Computed values

DFT-HSE06 predicts that tetragonal Ag2InAlTe4 (I-4, No. 82) has a theoretical min. direct gap of 1.52 eV.
DFT-HSE06 predicts that cubic Ba3AsI3 (Pm-3m, No. 221) has a theoretical min. direct gap of 1.36 eV.
DFT-HSE06 predicts that orthorhombic RbKPtBi2 (Cmcm, No. 63) has a theoretical min. direct gap of 0.68 eV.
DFT-r2SCAN predicts that CaGeN2 (I-42d) has a theoretical min. direct gap of 3.27 eV.
DFT-r2SCAN gives orthorhombic LiLuOF2 (Cmcm, No. 63) a theoretical min. direct gap of 5.43 eV.
DFT-HSE06 predicts that monoclinic Li6Mg5In4Cl20 (C2/m, No. 12) has a theoretical min. direct gap of 4.16 eV.
DFT-HSE06 predicts that tetragonal Lu2TeO6 (lutetium tellurate) (P42/mnm, No. 136) has a theoretical min. direct gap of 4.70 eV, a theoretical energy gap including spin-orbit interaction of 4.70 eV, a density ρ of 8.10 g cm⁻³ and a decomposition energy (negative if stable) of 52 meV per atom.
DFT-HSE06 gives Ti2SnO5 (Pmmn) a theoretical min. direct gap of 3.07 eV.
DFT-HSE06 predicts that tetragonal TlAgI2 (I4/mcm, No. 140) has a theoretical min. direct gap of 2.02 eV.
DFT-HSE06 gives hexagonal Li8CuN3 (P6/mmm, No. 191) a theoretical min. direct gap of 1.82 eV.
r2SCAN+rVV10 predicts that monoclinic NaLi2NbSe4 (C2, No. 5) has a theoretical min. direct gap of 1.68 eV.
DFT-HSE06 predicts that MnPS3 (C2/m) has a theoretical min. direct gap of 3.00 eV. Experiment gives it a band gap of 3.0 eV (monoclinic).
DFT-HSE06 predicts that monoclinic K3Si3B2O10Cl (C2, No. 5) has a theoretical min. direct gap of 6.68 eV.
DFT-r2SCAN predicts that CsPbF3 (Pna21) has a theoretical min. direct gap of 3.85 eV.
DFT-HSE06 predicts that rhombohedral PbUO2F6 (R-3, No. 148) has a theoretical min. direct gap of 4.03 eV.
DFT-HSE06 gives rhombohedral LiReN2 (R3m, No. 160) a theoretical min. direct gap of 2.95 eV.
DFT-HSE06 predicts that ZnP5S3 (P-1) has a theoretical min. direct gap of 1.70 eV.
DFT-HSE06 gives Cs3Tl(TeO3)2 (P3m1) a theoretical min. direct gap of 3.32 eV, a density ρ of 5.10 g cm⁻³ and a decomposition energy (negative if stable) of 31 meV per atom.
DFT-HSE06 predicts that triclinic Pb(HCO2)(OH) (P-1, No. 2) has a theoretical min. direct gap of 4.85 eV.
DFT-HSE06 predicts that orthorhombic ReAlSi (Ibam, No. 72) has a theoretical min. direct gap of 1.17 eV.
DFT-HSE06 gives monoclinic MgZn3Ti2O8 (C2/m, No. 12) a theoretical min. direct gap of 3.45 eV.
DFT-HSE06 gives monoclinic CuMgBO3 (P21/m, No. 11) a theoretical min. direct gap of 2.68 eV.
DFT-HSE06 predicts that tetragonal Cu2HgI4 (copper tetraiodomercurate) (I-4, No. 82) has a theoretical min. direct gap of 1.74 eV. As measured, Cu2HgI4 (I-42m) has a band gap of 1.96 eV (film, optical measurement).
DFT-HSE06 predicts that LiNbO3-type zinc tin trioxide (R3c, No. 161) has a theoretical min. direct gap of 3.19 eV. As measured, it has a band gap of 3.4 eV.